Computed values

1. Ba$_{3}$ZrTi$_{2}$O$_{9}$ in Amm2, +3% biaxial strain in the (100) plane: PBE atomic volume 14.8 Å³/atom
2. Sr$_{2}$HfZrO$_{6}$ in I4/m: SevenNet-l3i5 (machine-learned potential) (remark: without LO-TO splitting) highest-frequency Γ mode without LO–TO splitting 794 cm⁻¹
3. Hf4CN3 in R-3m, +2% uniaxial strain along [0001]: PBEsol mean lateral strain ε$_{lat}$ -0.521 %
4. ordered HfS$_{0.5}$Se$_{1.5}$ in P-3m1, P-3m1 order with 12% unlike pairs: PBE+D3(BJ) crystal density 7.369 g/cc, mean nearest-neighbour distance 2.626 Å, lattice parameter along the a axis 3.688 Å, length of lattice vector c 23.95 Å
5. ordered TiGe$_{0.5}$Si$_{1.5}$ in C2: r2SCAN (remark: doubtful: it includes the strain energy of another functional's geometry) heat of formation -0.46 eV/atom
6. PtFe in Pm-3m: PBE (remark: not the ground state) heat of formation -0.06 eV/atom; vs measured: PtFe (P4/mmm): formation enthalpy = -45.9 kJ/mol, or -0.238 eV per atom (give or take 0.02)
7. ZrSi2O6 in C2: GW (G₀W₀@PBE) calculated lowest direct bandgap 7.670 eV
8. LiAgNb$_{2}$O$_{6}$ in R3, +1.2% biaxial strain in the (0001) plane: HSE06@PBE calculated lowest direct bandgap 4.573 eV
9. La$_{2}$CuAl in P4/mmm, -0.5% uniaxial strain along [001]: PET-OMAD-S (machine-learned potential) (remark: doubtful: it relaxed to a cell whose proportions differ from the given one's by over 8%) atomic volume 24.0 Å³/atom
10. ordered W$_{0.25}$Mo$_{0.75}$N in P2/m, +3% uniaxial strain along [010]: r2SCAN DOS within ~0.2 eV of E$_{F}$ 0.416 states/eV per atom
11. Mg$_{6}$As$_{3}$Bi in R-3m, +1.5% biaxial strain in the (0001) plane, other dimensions held: rSCAN DOS within ~0.2 eV of E$_{F}$ 0.089 states/eV per atom
12. WSSe in P-6m2, P-6m2 order with 35% unlike pairs: PET-OMAD-S+D3(BJ) (machine-learned potential) energy relative to the P-6m2 ordering with 30% unlike pairs -3.532 meV/atom
13. W6GaAl in Pm-3: PBE (remark: doubtful: it includes the strain energy of another functional's geometry) heat of formation 0.03 eV/atom
14. titanium(IV) sulfide (TiS$_{2}$) in P-3m1, +2% biaxial strain in the (0001) plane: PBE (remark: doubtful) DOS within ~0.2 eV of E$_{F}$ 0.150 states/eV per atom
15. titania (TiO$_{2}$) in P3$_{2}$21, on the lattice of GeO2: GLLB-SC (remark: doubtful) harmonic average of the effective mass of holes over crystal directions 2.069 mₑ; vs measured: unstrained TiO2 (anatase, I41/amd): hole mass = 0.8 m_e
16. BiSbSTe$_{2}$, sheet: TPSS CBM depth below vacuum 4.44 eV
17. RuCo$_{2}$PtSi$_{8}$ in R3m: PET-OMat-S (machine-learned potential) G$_{VRH}$ 44.45 GPa, VRH-averaged elastic modulus E 121.4 GPa, stiffness matrix element C11 203.6 GPa, stiffness matrix element C12 105.9 GPa, stiffness matrix element C13 131.2 GPa, stiffness matrix element C33 212.6 GPa
18. ordered NbAs$_{0.5}$P$_{0.5}$ in Imm2, +1% biaxial strain in the (001) plane: PBE longest As bond length in the first coordination shell 2.635 Å, strain component in the direction normal to (001) -0.923 %
19. GaAlPSb in P3m1: PBE+D3 calculated E$_{gap}$ 0.26 eV
20. ordered Sn$_{0.5}$Si$_{0.5}$O$_{2}$ in C2: HSE06@PBE calculated E$_{gap}$ 4.82 eV
21. Gd2Co3Ge5 in Ibam: PBE+U max. atomic spin moment m$_{s}$ 6.900 μ_B
22. MgZn$_{4}$SnO$_{6}$ in P3m1: PBE calculated lowest direct bandgap 0.616 eV
23. NbCoAl$_{2}$ in P4/mmm, spins ferromagnetic: PBEsol atomic volume 14.1 Å³/atom
24. AuAsSSe in R3m, at 3 GPa: SevenNet-l3i5 (machine-learned potential) atomic volume 23.1 Å³/atom